Q: What does r2SCAN and r2SCAN+rVV10 give for HfTe$_5$ (space group Cm)?
A: The ε$_{inf}$ is 22.1, the ionic contribution to the dielectric constant is 58.1, the RI is 4.71, the linear birefringence is 2.796, the reflectivity below the band gap is 0.422 and the electronic polarizability α$_e$ is 40.7 Å³ per formula unit.

Q: What does r2SCAN and HSE06 give for MnGa2TeS3 (space group P1)?
A: The ε$_{inf}$ is 5.80, the ionic contribution to the dielectric constant is 3.09, the RI is 2.41, the linear birefringence is 0.063, the reflectivity below the band gap is 0.171 and the electronic polarizability α$_e$ is 25.0 Å³ per formula unit.

Task: estimate the HSE06 result for RhAsS (space group P2$_1$3).
Answer: ε$_{inf}$ 14.9, RI 3.85, linear birefringence 0.000, reflectivity below the band gap 0.346 and electronic polarizability α$_e$ 9.61 Å³ per formula unit

Q: What does r2SCAN and r2SCAN+rVV10 give for AgCu$_3$In$_4$Te$_8$ (space group P1)?
A: The ε$_{inf}$ is 11.4, the ionic contribution to the dielectric constant is 2.26, the RI is 3.38, the linear birefringence is 0.045, the reflectivity below the band gap is 0.295 and the electronic polarizability α$_e$ is 91.0 Å³ per formula unit.

Q: What does HSE06 give for γ-P$_3$N$_5$?
A: The ε$_{inf}$ is 4.65, the RI is 2.16, the linear birefringence is 0.191, the reflectivity below the band gap is 0.134 and the electronic polarizability α$_e$ is 9.83 Å³ per formula unit.

Q: What does r2SCAN give for CaGa$_2$TeO$_6$ (space group C2/c) (remark: has imaginary modes)?
A: The ε$_{inf}$ is 3.86, the RI is 1.96, the linear birefringence is 0.135, the reflectivity below the band gap is 0.106, the electronic polarizability α$_e$ is 15.7 Å³ per formula unit and the frequency of the highest polar LO mode is 797 cm-1.

Task: estimate the r2SCAN+U+rVV10 and HSE06 result for Rb4MnBr6 (space group R-3c).
Answer: ε$_{inf}$ 2.76, ionic contribution to the dielectric constant 3.00, RI 1.66, linear birefringence 0.002, reflectivity below the band gap 0.062 and electronic polarizability α$_e$ 34.0 Å³ per formula unit

Q: What does HSE06 give for Ba$_6$TeSe$_3$S$_2$ (space group C2/m)?
A: The ε$_{inf}$ is 4.67, the RI is 2.16, the linear birefringence is 0.005, the reflectivity below the band gap is 0.135 and the electronic polarizability α$_e$ is 56.9 Å³ per formula unit.

Q: What does r2SCAN+U and HSE06 give for CaMnF$_6$ (space group R$\bar{3}$)?
A: The ε$_{inf}$ is 2.29, the ionic contribution to the dielectric constant is 3.14, the RI is 1.51, the linear birefringence is 0.014, the reflectivity below the band gap is 0.042 and the electronic polarizability α$_e$ is 7.97 Å³ per formula unit.

Task: estimate the r2SCAN+U and HSE06 result for NiGeTeO6 (space group P-31c).
Answer: ε$_{inf}$ 3.84, ionic contribution to the dielectric constant 5.70, RI 1.96, linear birefringence 0.144, reflectivity below the band gap 0.105 and electronic polarizability α$_e$ 11.1 Å³ per formula unit

Q: What does HSE06 give for ilmenite-type CoTiO$_3$?
A: The ε$_{inf}$ is 5.16, the RI is 2.27, the linear birefringence is 0.173, the reflectivity below the band gap is 0.151 and the electronic polarizability α$_e$ is 7.18 Å³ per formula unit.
Measurements on it find an electronic permittivity of 5.18 (ilmenite, single crystal, in the basal plane, 300 K, far-infrared reflectivity fit).

Q: What does r2SCAN+rVV10 and HSE06 give for β-ReCl4 (space group P2/c)?
A: The ε$_{inf}$ is 4.36, the ionic contribution to the dielectric constant is 1.30, the RI is 2.09, the linear birefringence is 0.408, the reflectivity below the band gap is 0.124 and the electronic polarizability α$_e$ is 15.0 Å³ per formula unit.

Task: estimate the HSE06 result for CdI2-type MgI$_2$.
Answer: ε$_{inf}$ 3.98, RI 2.00, linear birefringence 0.114, reflectivity below the band gap 0.110 and electronic polarizability α$_e$ 12.2 Å³ per formula unit

Task: estimate the r2SCAN result for Cs$_2$PaF$_7$ (space group C2/c).
Answer: ε$_{inf}$ 2.49, ionic contribution to the dielectric constant 8.36, RI 1.58, linear birefringence 0.009, reflectivity below the band gap 0.050 and electronic polarizability α$_e$ 14.7 Å³ per formula unit

Task: estimate the r2SCAN and r2SCAN+rVV10 result for Be$_2$(BO$_3$)(OH)·H$_2$O (space group P1).
Answer: ε$_{inf}$ 2.42, ionic contribution to the dielectric constant 2.78, RI 1.56, linear birefringence 0.118, reflectivity below the band gap 0.047 and electronic polarizability α$_e$ 6.80 Å³ per formula unit
Measurements on Be2(BO3)(OH)(H2O) (berborite) find a refractive index of 1.58 (at 589 nm).

Q: What does HSE06 give for TlPd$_3$O$_4$ (space group Fm$\bar{3}$m)?
A: The ε$_{inf}$ is 7.90, the RI is 2.81, the linear birefringence is 0.000, the reflectivity below the band gap is 0.226 and the electronic polarizability α$_e$ is 18.5 Å³ per formula unit.

Q: What does HSE06 give for Fe(SCN)$_2$ (space group C2/m)?
A: The ε$_{inf}$ is 4.02, the RI is 2.00, the linear birefringence is 0.649, the reflectivity below the band gap is 0.112 and the electronic polarizability α$_e$ is 13.8 Å³ per formula unit.

Task: estimate the r2SCAN and r2SCAN+rVV10 result for C$_5$H$_{11}$KO$_8$S (space group P2$_1$).
Answer: ε$_{inf}$ 2.52, ionic contribution to the dielectric constant 1.98, RI 1.59, linear birefringence 0.028, reflectivity below the band gap 0.051 and electronic polarizability α$_e$ 17.8 Å³ per formula unit

Q: What does r2SCAN give for CaGe(BO3)2 (space group R-3)?
A: The ε$_{inf}$ is 3.11, the ionic contribution to the dielectric constant is 5.64, the RI is 1.76, the linear birefringence is 0.118, the reflectivity below the band gap is 0.076 and the electronic polarizability α$_e$ is 9.86 Å³ per formula unit.

Q: What does r2SCAN give for HfS$_2$ (space group P2$_1$/m)?
A: The ε$_{inf}$ is 8.71, the ionic contribution to the dielectric constant is 7.41, the RI is 2.95, the linear birefringence is 0.287, the reflectivity below the band gap is 0.244 and the electronic polarizability α$_e$ is 10.4 Å³ per formula unit.
Experiment gives HfS2 (P-3m1) an electronic permittivity of 6.3 (in the basal plane, FTIR micro-reflectance) and a refractive index of 2.49.

Q: What does r2SCAN give for K$_3$VO$_4$ (space group I$\bar{4}$2m)?
A: The ε$_{inf}$ is 2.48, the ionic contribution to the dielectric constant is 3.44, the RI is 1.58, the linear birefringence is 0.000, the reflectivity below the band gap is 0.050 and the electronic polarizability α$_e$ is 12.7 Å³ per formula unit.

Task: estimate the HSE06 result for AgAlGeTe$_4$ (space group I$\bar{4}$).
Answer: ε$_{inf}$ 9.16, RI 3.03, linear birefringence 0.047, reflectivity below the band gap 0.253 and electronic polarizability α$_e$ 37.8 Å³ per formula unit

Task: estimate the HSE06 result for Sr$_2$GaSbO$_6$ (space group Fm$\bar{3}$m).
Answer: ε$_{inf}$ 3.76, RI 1.94, linear birefringence 0.000, reflectivity below the band gap 0.102 and electronic polarizability α$_e$ 14.0 Å³ per formula unit

Q: What does HSE06 give for Sr$_4$BiAsO (space group I4mm)?
A: The ε$_{inf}$ is 7.21, the RI is 2.68, the linear birefringence is 0.075, the reflectivity below the band gap is 0.209 and the electronic polarizability α$_e$ is 33.2 Å³ per formula unit.

Q: What does r2SCAN give for KBiO2 (space group C2/c)?
A: The ε$_{inf}$ is 3.94, the ionic contribution to the dielectric constant is 8.51, the RI is 1.99, the linear birefringence is 0.311, the reflectivity below the band gap is 0.109 and the electronic polarizability α$_e$ is 9.04 Å³ per formula unit.

Q: What does r2SCAN give for Cu$_2$CdO$_4$ (space group I4$_1$/a)?
A: The ε$_{inf}$ is 9.68, the ionic contribution to the dielectric constant is 3.87, the RI is 3.11, the linear birefringence is 0.761, the reflectivity below the band gap is 0.264 and the electronic polarizability α$_e$ is 13.2 Å³ per formula unit.

Q: What does PBEsol+U give for NaBa$_3$IrO$_6$ (space group R$\bar{3}$c)?
A: The ε$_{inf}$ is 6.94, the ionic contribution to the dielectric constant is 10.5, the RI is 2.63, the linear birefringence is 0.130, the reflectivity below the band gap is 0.202 and the electronic polarizability α$_e$ is 27.3 Å³ per formula unit.

Task: estimate the r2SCAN and r2SCAN+rVV10 result for Ba$_2$MgBi$_2$ (space group Cmc2$_1$).
Answer: ε$_{inf}$ 10.1, ionic contribution to the dielectric constant 6.07, RI 3.17, linear birefringence 0.097, reflectivity below the band gap 0.271 and electronic polarizability α$_e$ 35.7 Å³ per formula unit

Task: estimate the r2SCAN and HSE06 result for Gd(IO$_3$)$_3$ (space group P2$_1$/c).
Answer: ε$_{inf}$ 3.49, ionic contribution to the dielectric constant 5.49, RI 1.87, linear birefringence 0.075, reflectivity below the band gap 0.092 and electronic polarizability α$_e$ 22.1 Å³ per formula unit

Task: estimate the HSE06 result for PbCl2-type SnCl$_2$.
Answer: ε$_{inf}$ 4.56, RI 2.13, linear birefringence 0.191, reflectivity below the band gap 0.131 and electronic polarizability α$_e$ 10.2 Å³ per formula unit

Q: What does HSE06 give for Ca$_3$Ta$_4$O$_{12}$F$_2$ (space group R$\bar{3}$m)?
A: The ε$_{inf}$ is 3.85, the RI is 1.96, the linear birefringence is 0.046, the reflectivity below the band gap is 0.106 and the electronic polarizability α$_e$ is 33.0 Å³ per formula unit.

Task: estimate the r2SCAN result for Li$_4$OsH$_6$ (space group R$\bar{3}$c).
Answer: ε$_{inf}$ 3.93, ionic contribution to the dielectric constant 7.29, RI 1.98, linear birefringence 0.022, reflectivity below the band gap 0.108 and electronic polarizability α$_e$ 11.5 Å³ per formula unit